| crystal | symmetry | method | result | experiment |
|---|---|---|---|---|
| LiMgGa2 | #123 | DFT-PBEsol | resistivity of a square wire of width 8 nm at 300 K 16.7 uOhm cm | - |
| MgInBr3 | #148 | r2SCAN+rVV10 | volume per atom 31.5 Å³ per atom | MgInBr3 (Pnma): volume = 28.69 Å³/atom (diffraction) |